| formula | symmetry | case | observed | theory | result |
|---|---|---|---|---|---|
| PbPt8Re | P4/m, #83 | - | - | DFT (PBE) | shear modulus 44 GPa; Young's modulus 124 GPa |
| AlNi3Ti3Si2 | P-62m, #189 | - | - | DFT (r2SCAN) | shear modulus 94 GPa |
| Ni2WTaB2 | P21/m, #11 | - | - | DFT (r2SCAN) | shear modulus 183.3 GPa; Young's modulus 460 GPa |
| Nb6Mg3O11 | P-3m1, #164 | - | - | DFT (r2SCAN) | shear modulus 95 GPa; Young's modulus 246 GPa |
| V7B6S6 | P-31m | - | - | DFT (PBE) | shear modulus 111 GPa; Young's modulus 262 GPa |
| BiSc2 | I4/mmm, #139 | - | - | DFT (r2SCAN) | shear modulus 39 GPa; Young's modulus 96 GPa |
| FeNi2Zn | I4/mmm | - | - | DFT (r2SCAN) | shear modulus 79 GPa; Young's modulus 208 GPa |
| YIrPtGa2 | P4/nmm | - | - | DFT (PBE) | shear modulus 27.7 GPa; Young's modulus 78 GPa |
| LaRh2Sn | Cmcm | - | - | DFT (PBE) | shear modulus 24.7 GPa; Young's modulus 69 GPa |
| RbTlPbS2 | P21/m | - | - | r2SCAN+rVV10 | shear modulus 13 GPa; Young's modulus 33 GPa |
| MgGeO4H2 | Pm, #6 | - | - | r2SCAN+rVV10 | shear modulus 106 GPa; Young's modulus 256 GPa |
| wurtzite ZnS | P63mc | - | shear modulus 33.3 GPa (single crystal), Young's modulus 87.3 GPa (single crystal) | DFT (r2SCAN) | shear modulus 35 GPa; Young's modulus 92 GPa |
| TiNaRbO3 | C2/c, #15 | - | - | r2SCAN+rVV10 | shear modulus 22 GPa; Young's modulus 61 GPa |
| CdPt2Lu | I4/mmm, #139 | - | - | DFT (r2SCAN) | shear modulus 55 GPa; Young's modulus 147 GPa |
| Na2(OH)I | Cmcm | - | - | DFT (PBE) | shear modulus 1.1 GPa; Young's modulus 3 GPa |
| AuGdBaSe3 | Cmcm, #63 | - | - | DFT (r2SCAN) | shear modulus 23 GPa; Young's modulus 59 GPa |
| TlCa2SbTe4 | R3m | - | - | DFT (r2SCAN) | shear modulus 18 GPa; Young's modulus 44 GPa |
| niobium oxytrichloride (NbOCl3) | P-421m, #113 | - | - | r2SCAN+rVV10 | shear modulus 11.8 GPa; Young's modulus 29 GPa |
| HgLi2SiO4 | I-42m, #121 | - | - | DFT (r2SCAN) | shear modulus 43 GPa; Young's modulus 112 GPa |
| LiSiBO4 | I-4, #82 | - | - | DFT (PBE) | shear modulus 64 GPa; Young's modulus 154 GPa |
| Ti2CdPbO6 | P-3, #147 | - | - | DFT (r2SCAN) | shear modulus 27 GPa; Young's modulus 68 GPa |
| VCrSiN4 | Imma, #74 | - | - | DFT (r2SCAN) | shear modulus 167 GPa; Young's modulus 420 GPa |
| Ce3Sn | Pm-3m | - | - | DFT (r2SCAN) | shear modulus 31 GPa; Young's modulus 73 GPa |
| KLi2AcBi2 | P-3m1 | - | - | DFT (r2SCAN) | shear modulus 20.3 GPa; Young's modulus 47 GPa |
| Heusler Ga2CoMn | Fm-3m, #225 | - | - | DFT (r2SCAN) | shear modulus 28 GPa; Young's modulus 80 GPa |
| ReAlO4 | C2/m, #12 | - | - | DFT (r2SCAN) | shear modulus 145.6 GPa; Young's modulus 369 GPa |
| Mo3SiO8 | P3m1, #156 | - | - | DFT (r2SCAN) | shear modulus 161 GPa; Young's modulus 395 GPa |
| MgHf2Ge2 | P4/mbm | no spin | - | DFT (r2SCAN) | shear modulus 61 GPa; Young's modulus 154 GPa |
| LuFe2P2 | I4/mmm | - | - | DFT (r2SCAN) | shear modulus 130.7 GPa; Young's modulus 316 GPa |
| Cr4Al2Cs3F21 | Cmcm, #63 | - | - | r2SCAN+rVV10 | shear modulus 31 GPa; Young's modulus 76 GPa |
| HfNaCsTe3 | C2/c, #15 | - | - | r2SCAN+rVV10 | shear modulus 9 GPa; Young's modulus 23 GPa |
| schafarzikite-type NiSb2O4 | - | - | - | r2SCAN+U | shear modulus 22 GPa; Young's modulus 59 GPa |